Computed values

MoW2O9 (#65) (+2.4% uniaxial strain along [010], other dimensions held) was studied in PBE, where its calculated electronic band gap equals 0.16 eV.
Within PBEsol, a 2D sheet of arsenic telluride (-0.8% biaxial strain in its plane) is found to have an E_vac − E_VBM of 4.65 eV.
iron palladium (#221) was studied in SCAN (remark: not the ground state), where its near-Fermi-level density of states (DOS, window half-width ≈ 0.2 eV) equals 1.044 states/eV per atom, its mean magnitude of the group velocity on the Fermi surface equals 3.600 10⁵ m/s, its spin polarisation of the electronic states near the Fermi level equals -70.94 % and its highest spin magnetic moment among all atomic sites equals 3.297 μB. Experimentally, FePd (P4/mmm) has an ordered moment of 3.01 μB (for Fe, extrapolated from room temperature to 0 K, by neutron diffraction).
Within SCAN, PbFCl (#194) (-0.5% uniaxial strain along [0001]) is found to have a hole effective mass (harmonic mean over directions) of 0.860 m0, a strain-induced change in total energy of 0.125 meV/atom and a stress along the uniaxial loading direction (positive for tension) of -0.185 GPa.
Within PBE+D3(BJ), Ti2Se3Te (P3m1) (+0.5% biaxial strain in the (0001) plane) is found to have a Fermi-level density of states of 0.495 states/eV per atom, a strain-induced change in total energy of 0.311 meV/atom and a mean in-plane stress (negative in compression) of 0.552 GPa.
Within PBEsol, In2AuCu2 (#156) (-2% biaxial strain in the (10-10) plane) is found to have a cell parameter along the c axis of 5.175 Å, a mass per unit volume of 10.69 g/cm3, an average nearest-neighbor distance ⟨dNN⟩ of 2.561 Å, a minimum first-shell coordination distance d_min of In of 2.539 Å, a d_max from In to its first coordination shell of 3.030 Å and a strain along the (10-10) plane normal of 2.397 %.
Sn5Ge7Si4 (#156) was studied in PBEsol, where its formation enthalpy equals 0.11 eV/atom.
Mn2Ir2SnSi (Pmn21) (-2% biaxial strain in the (001) plane) was studied in PET-OMat-S (machine-learned potential), where its strain-induced change in total energy equals 3.501 meV/atom and its mean in-plane stress (negative in compression) equals -1.956 GPa.
HfZr2TiSe8 (I-42m) was studied in PBEsol+U, where its calculated lowest direct bandgap equals 0.410 eV.
SnSi2O6 (#15) was studied in rigid-ion Morse (force field), where its average volume per atom equals 12.2 Å^3/atom.
Within SevenNet-l3i5 (machine-learned potential), tetragonal zinc fluoride is found to have a compression modulus of 97 GPa. Experimentally, it has a bulk modulus of 105 GPa.
Within PBE, InAlNSb (R3m) is found to have a near-Fermi-level density of states (DOS, window half-width ≈ 0.2 eV) of 0.243 states/eV per atom.
Within PBE, Sc5AlN6 (P-6m2) is found to have a CBM effective mass of 0.45 m0.
Within PBE, rock salt magnesium sulfide (at 10 GPa) is found to have a calculated electronic band gap of 2.98 eV.
GaInCu2O4 (#164) (+1.2% biaxial strain in the (0001) plane) was studied in PBE0, where its calculated electronic band gap equals 2.38 eV.
Within AM05, GeSn2N4 (#11) (-2% uniaxial strain along [001]) is found to have a calculated electronic band gap of 0.35 eV.